According to r²SCAN+rVV10, BeCdSSe (space group Pmm2) has a calculated smallest direct gap of 2.015 eV.

At the HISS level, fcc Ir (space group Fm-3m) shows a density of states within about 0.2 eV of the Fermi level of 0.642 states/eV per atom and a mean Fermi velocity of 10.21 10⁵ m/s.

According to hybrid DFT (HSE06), NbW<sub>3</sub> (space group P4/mmm) (remark: without LO-TO splitting) has a highest zone-center phonon of 268 cm⁻¹.

At the DFT (PBEsol) level, MnAu<sub>4</sub> (space group I4/m) shows a density of states within about 0.2 eV of the Fermi level of 0.310 states/eV per atom, a spin polarisation near the Fermi level of -3.50 % and a largest spin moment on one atom of 3.992 μB. Experiment gives it an ordered moment of 4.15 μB (for Mn).

At the r²SCANh level, Ca<sub>3</sub>S<sub>2</sub>Se (space group P-3m1) (-3.6% biaxial strain in the (10-10) plane) shows a calculated band gap of 2.95 eV.

At the DFT (LDA) level, Ga<sub>3</sub>In<sub>2</sub>N<sub>4</sub>Sb (space group Cm) shows a volume of 15.2 Å³ per atom.

At the DFT (PBEsol) level, Ba<sub>2</sub>SrNa (space group P4mm) shows a resistivity times mean free path, ρλ (in the basal plane) of 24.24 10⁻¹⁶ Ω m², a resistivity times mean free path, ρλ (along c) of 50.34 10⁻¹⁶ Ω m², a Poisson's ratio (Hill average) of 0.276, a longitudinal speed of sound in a polycrystal of 2.299 km/s, a transverse speed of sound in a polycrystal of 1.279 km/s and an elastic Debye temperature of 113.2 K.

At the rev-vdW-DF2 level, MgPb<sub>3</sub>Sn<sub>2</sub>Te<sub>6</sub> (space group C2/m) (at 4 GPa) shows a calculated band gap of 0.39 eV.

At the PBEsol+D3(BJ) level, Sr<sub>2</sub>As<sub>2</sub>O<sub>2</sub>Se<sub>3</sub> (space group C2/m) (remark: doubtful: it includes the strain energy of another functional's geometry) shows a formation energy of -1.47 eV per atom.

At the hybrid DFT (HSE06) level, B<sub>5</sub>N<sub>2</sub>PAs<sub>2</sub> (space group R3m) shows a formation energy of -0.04 eV per atom.

At the DFT (r2SCAN) level, Au5AgAl (space group P4/mmm) shows a formation energy of -0.17 eV per atom.

According to PET-OMat-S (machine-learned potential), GaAl3N3As (space group Pm) (+1.6% uniaxial strain along [100]) has an energy relative to the unstrained cell of 2.407 meV/atom and a uniaxial stress, positive in tension of 3.685 GPa.

According to DFT (r2SCAN), cubic ZnSe has a volume of 22.7 Å³ per atom. When it is measured, the volume is 22.76 Å³/atom (diffraction).

According to PET-OMAD-S (machine-learned potential), ScInS<sub>2</sub> (space group P6<sub>3</sub>/mmc) has a bulk modulus of 53 GPa.

According to DFT (LDA), CdPbTeO<sub>6</sub> (space group P312) has a formation energy of -1.30 eV per atom.

At the DFT (r2SCAN) level, Sn<sub>3</sub>GeSi<sub>6</sub> (space group R3m) shows a lowest optical phonon at the zone centre (negative if imaginary) of 43.57 cm⁻¹.

According to hybrid DFT (HSE06), LaSnC (space group P4/nmm) has a lowest optical phonon at the zone centre (negative if imaginary) of -212.2 cm⁻¹.

At the DFT (PBEsol) level, B<sub>7</sub>NP<sub>6</sub> (space group I-4m2) shows a bulk modulus of 183 GPa.

According to AM05, FrInO<sub>2</sub> (space group I-42d) has a volume of 21.8 Å³ per atom.

At the hybrid DFT (HSE06) level, Zr<sub>8</sub>Fe<sub>3</sub>Ni (space group P422) shows a calculated band gap of 0.00 eV.

At the mBJ level, AgTlGeF<sub>6</sub> (space group P312) (-1.5% biaxial strain in the (0001) plane) shows a calculated band gap of 4.92 eV.

At the PET-MAD-S 1.6+D3(BJ) (machine-learned potential) level, TeAsCl (space group P3m1) shows a volume of 26.7 Å³ per atom.

At the hybrid DFT (HSE06) level, Fe<sub>2</sub>CoGe (space group P4/mmm) (on the lattice of Fe2SiGe) shows a calculated band gap of 0.00 eV.

According to hybrid DFT (HSE06), Cu<sub>2</sub>NiPt (space group P4/mmm) has a bulk modulus of 180 GPa.

According to DFT (r2SCAN), MgLuCuP<sub>2</sub> (space group P3m1) has a volume of 18.3 Å³ per atom.

At the DFT (PBEsol) level, KLiSe (space group P4/nmm) shows an elastic constant C33 of 40.20 GPa, an elastic constant C44 of 13.87 GPa, a Poisson's ratio (Hill average) of 0.245, a longitudinal speed of sound in a polycrystal of 4.081 km/s, a transverse speed of sound in a polycrystal of 2.370 km/s and an elastic Debye temperature of 272.2 K.

At the PET-OMAD-S (machine-learned potential) level, Ba<sub>2</sub>LaNbO<sub>6</sub> (space group I4/m) (-1.6% uniaxial strain along [100]) (remark: without LO-TO splitting) shows a highest zone-center phonon of 738 cm⁻¹.

According to WC, Nb5Mo3C4 (space group Cm) has a density of states within about 0.4 eV of the Fermi level of 0.444 states/eV per atom.

According to hybrid DFT (HSE06), MnZrO<sub>3</sub> (space group R-3) has a lowest optical phonon at the zone centre (negative if imaginary) of 143.2 cm⁻¹.

According to PET-OMAD-S (machine-learned potential), KCaSb (space group P6<sub>3</sub>/mmc) has a formation energy of -0.77 eV per atom.

According to BEEF-vdW, Sc<sub>3</sub>VO<sub>4</sub>Cl<sub>4</sub> (space group Fmm2) has a volume of 19.2 Å³ per atom.

According to r²SCAN+rVV10, 2H-MoTe<sub>2</sub> (space group P6<sub>3</sub>/mmc) has a lattice constant a of 3.542 Å, a lattice constant c of 14.18 Å, a density of 7.569 g/cm³ and a mean distance to the nearest neighbour of 2.721 Å. Measurements on it find a = 3.519, c = 13.964 Å (2H, slightly Te-deficient, MoTe2-x with x 0.01-0.1) and a density of 7780 kg/m³.